DFT results

Crystal & Space group & System & Method & Result & experiment \\
\hline
CoNi₇Si₂Ge₂ & Pm, monoclinic & Ga_Si (next to 10 Ni), 1 of 4 replaced & r²SCAN & cell parameter a 5.034 angstrom; unit-cell edge length b 3.719 angstrom; unit-cell edge length c 7.146 angstrom; ⟨dNN⟩ (dopant site, 10-fold coordination) 2.463 angstrom; change in average atomic volume 0.634 % & - \\
Ag₇Cu₂ & R3̄, rhombohedral & - & r²SCAN & cell parameter a 4.938 angstrom; unit-cell edge length c 20.57 angstrom; density 10.12 g/cc; average nearest-neighbor distance 2.760 angstrom; smallest interatomic separation 2.757 angstrom & - \\
V₂MoCr & Fm3̄m, cubic & Mn_Mo, 1 of 8 replaced & r²SCAN & cell parameter a 5.939 angstrom; ⟨dNN⟩ (dopant site, 8-fold coordination) 2.519 angstrom; change in average atomic volume -1.222 % & - \\
Hf₂PbC MAX phase & - & N_C, 1 of 8 replaced & r²SCAN & cell parameter a 3.367 angstrom; unit-cell edge length c 14.54 angstrom; ⟨dNN⟩ (dopant site, 6-fold coordination) 2.278 angstrom; change in average atomic volume -0.446 % & - \\
LaYPS & R3m, rhombohedral & Cl_S, 1 of 7 replaced & r²SCAN & cell parameter a 4.085 angstrom; unit-cell edge length c 20.26 angstrom; ⟨dNN⟩ (dopant site, 6-fold coordination) 3.030 angstrom; change in average atomic volume 0.279 % & - \\
RuNi₆Cu & P4/mmm, tetragonal & - & PBEsol & cell parameter a 3.526 angstrom; unit-cell edge length c 6.978 angstrom & - \\
La2NiCu3Si4 & P-4m2 & Pt substituting for Cu (site 1 of 3), 1 in 9 & PBEsol & cell parameter a 4.114 angstrom; unit-cell edge length c 9.754 angstrom; ⟨dNN⟩ (dopant site, 4-fold coordination) 2.409 angstrom; change in average atomic volume 0.752 % & - \\
perovskite SrIrO₃ & - & - & r²SCAN & cell parameter a 5.608 angstrom; unit-cell edge length b 7.866 angstrom; unit-cell edge length c 5.567 angstrom; density 8.868 g/cc; average nearest-neighbor distance 2.099 angstrom; smallest interatomic separation 2.013 angstrom & a = 5.6, b = 7.89, c = 5.58 Å (orthorhombic perovskite, Pnma setting, literature, on the paper's own axes) \\